Calculated properties

* C7H6ClNO4S in P-1, -0.5% uniaxial strain along [001]: rVV10 lattice constant c 8.590 Å, mean distance to the nearest neighbour 1.248 Å, shortest distance from H to its first shell of neighbours 1.088 Å, longest distance from H to its first shell of neighbours 1.099 Å [expt.: C7H6ClNO4S (P-1): a = 6.975, b = 8.231, c = 8.789 Å (298 K, on the paper's own axes)]
* trigonal NbMo2SiC4 in P3m1, P3m1 configuration, 10% heteroatomic pairs: r²SCAN (remark: doubtful) lattice constant c 22.41 Å
* orthorhombic carbon dioxide (CO2) in Pbcn: r2SCAN+D3(BJ) lattice constant c 5.708 Å, density 1.707 g/cm³, mean distance to the nearest neighbour 1.160 Å [expt.: CO2 (solid, Pa-3): density 1.607 g/cm³ (163 K)]
* Sn8GePb7 in P-4, -1.6% biaxial strain in the (110) plane: r²SCAN lattice constant c 13.17 Å, density 7.002 g/cm³, mean distance to the nearest neighbour 2.830 Å, shortest distance from Pb to its first shell of neighbours 2.759 Å, longest distance from Pb to its first shell of neighbours 2.967 Å, strain normal to the (110) plane 1.321 %
* tetragonal UCo2Ge2 in I4/mmm, +2.4% biaxial strain parallel to (001): GGA-PBEsol (remark: doubtful) lattice constant c 9.360 Å, density 10.78 g/cm³, longest distance from Ge to its first shell of neighbours 2.445 Å, strain normal to the (001) plane -2.647 % [expt.: unstrained UCo2Ge2 (LT, ThCr2Si2 type, I4/mmm): a = 4.01, c = 9.878 Å]
* hexagonal close-packed aluminium: r²SCAN lattice constant c 4.631 Å, density 2.808 g/cm³ [expt.: Al (cubic, Fm-3m): density 2.7 g/cm³ (293 K)]
* hexagonal Mn6NiBi2 in P-62m, -2% biaxial strain parallel to (10-10): r²SCAN lattice constant c 3.371 Å, density 8.102 g/cm³, mean distance to the nearest neighbour 2.582 Å, shortest distance from Mn to its first shell of neighbours 2.453 Å, longest distance from Mn to its first shell of neighbours 2.553 Å, strain normal to the (10-10) plane 2.326 %
* NaScS2 in R-3m, -1.5% uniaxial strain along [11-20]: GGA-PBEsol lattice constant c 19.73 Å, density 2.812 g/cm³, mean distance to the nearest neighbour 2.631 Å, shortest distance from Na to its first shell of neighbours 2.829 Å, longest distance from Na to its first shell of neighbours 2.840 Å, mean transverse strain 0.368 % [expt.: unstrained NaScS2 (α-NaFeO2 type, R-3m): a = 3.751, c = 19.744 Å]
* monoclinic C2H12F6N6Ti in C2/m, at a pressure of 2 GPa: r2SCAN+D3(BJ) lattice constant c 5.574 Å, density 2.004 g/cm³, mean distance to the nearest neighbour 1.242 Å, shortest distance from F to its first shell of neighbours 1.790 Å, longest distance from F to its first shell of neighbours 1.868 Å, change in volume -8.404 %
* rhombohedral SrBi2SnO6 in R3, -1.6% biaxial strain parallel to (10-10): HSE lattice constant c 15.01 Å, density 7.136 g/cm³, mean distance to the nearest neighbour 2.110 Å, shortest distance from Bi to its first shell of neighbours 2.087 Å, longest distance from Bi to its first shell of neighbours 3.167 Å, strain normal to the (10-10) plane 9.435 %
* monoclinic Ni3Au3Sn2 in Pm, +1.6% biaxial strain parallel to (001): r²SCAN (remark: doubtful: the cells may differ in a second way, such as a distortion that only some of them made, so their differences needn't come from the stated change) lattice constant c 5.465 Å, mean distance to the nearest neighbour 2.618 Å, shortest distance from Sn to its first shell of neighbours 2.561 Å
* trigonal BeHg5S4Te2 in P3m1: r²SCAN (remark: doubtful) lattice constant c 21.01 Å
* tetragonal MnPt9Au2 in P4/mmm, -0.75% biaxial strain parallel to (100): GGA-PBEsol lattice constant c 11.75 Å, density 20.25 g/cm³, mean distance to the nearest neighbour 2.736 Å, shortest distance from Mn to its first shell of neighbours 2.695 Å, longest distance from Mn to its first shell of neighbours 2.774 Å, strain normal to the (100) plane 1.022 %
* Ba6Ni5O15 in R32, +2% biaxial strain in the (10-10) plane: r²SCAN lattice constant c 12.99 Å, density 6.067 g/cm³, mean distance to the nearest neighbour 2.049 Å, shortest distance from Ni to its first shell of neighbours 1.841 Å, longest distance from Ni to its first shell of neighbours 2.180 Å, strain normal to the (10-10) plane -1.483 % [expt.: unstrained Ba6Ni5O15 (R32): a = 9.889, c = 12.867 Å]
* hexagonal Sc2Al in P6_3/mmc, +1% biaxial strain parallel to (10-10): r²SCAN lattice constant c 6.230 Å, density 2.996 g/cm³, mean distance to the nearest neighbour 2.918 Å, shortest distance from Al to its first shell of neighbours 2.820 Å, longest distance from Al to its first shell of neighbours 3.248 Å, strain normal to the (10-10) plane -0.618 % [expt.: unstrained Sc2Al (Ni2In type, P63/mmc): a = 4.888, c = 6.166 Å (powder, X-ray diffraction)]
* tetragonal Tl2TeO4 in I4/mmm: GGA-PBEsol (remark: doubtful) lattice constant c 14.41 Å